DFT results

As measured, Au3Zn (I41/acd) has a volume of 16.28 Å³/atom (diffraction). At the r2SCAN level, Au3Zn (I41/acd) shows a volume of 16.6 Å³ per atom. At the r2SCAN level, PmGaTeO6 (P-31c) shows a volume of 12.9 Å³ per atom. At the r2SCAN level, NaPbP3O9 (P-1) shows a volume of 13.3 Å³ per atom. At the r2SCAN level, Ca2La2Pd3 (R-3m) shows a volume of 26.4 Å³ per atom. According to r2SCAN, Zr6IrSe2 (P-62m) has a volume of 20.0 Å³ per atom. At the r2SCAN level, Rb3Cu5O4 (P21/c) shows a volume of 20.8 Å³ per atom. In the lab, Sb2O5 (C2/c) shows a volume of 11.37 Å³/atom (diffraction). At the r2SCAN level, antimony(V) oxide (Sb2O5) (Cmcm) shows a volume of 13.7 Å³ per atom. According to r2SCAN, Y3Au4Al7 (C2/m) has a volume of 19.0 Å³ per atom. According to r2SCAN, BaMn2AsP (I4mm) has a volume of 22.3 Å³ per atom. According to r2SCAN, Y3Pt7Au2 (R-3m) has a volume of 18.7 Å³ per atom. According to r2SCAN, Ta5AlGe2 (I4/mcm) has a volume of 16.7 Å³ per atom. At the r2SCAN level, Hf2Ni3Si (P63/mmc) shows a volume of 13.7 Å³ per atom. At the r²SCAN+rVV10 level, Tl2CeSnTe4 (P2/m) shows a volume of 34.6 Å³ per atom. According to r²SCAN+rVV10, CsY5Te8 (C2/m) has a volume of 36.6 Å³ per atom. At the r2SCAN level, HfTaSn (I4/mmm) shows a volume of 20.8 Å³ per atom. According to r2SCAN, Y2CoIr3P4 (P-4m2) has a volume of 15.8 Å³ per atom. At the r2SCAN level, TiMnCoGa (F-43m) shows a volume of 13.5 Å³ per atom. According to r²SCAN+rVV10, Ba3Cu2Sb4 (C2/m) has a volume of 32.4 Å³ per atom. At the r²SCAN+rVV10 level, Ba2Au (C2/m) shows a volume of 43.4 Å³ per atom. At the r2SCAN level, La3Pt2Ge4 (C2/m) shows a volume of 23.3 Å³ per atom. According to r2SCAN, LiLa2HfS5 (Cmc21) has a volume of 21.3 Å³ per atom. According to r2SCAN, Y2CuO4 (I4/mmm) has a volume of 12.3 Å³ per atom. According to r²SCAN+U, Sr2FeSbO6 (Fm-3m) has a volume of 12.5 Å³ per atom. According to r2SCAN, Ra2AcTaO6 (C2/m) has a volume of 17.4 Å³ per atom.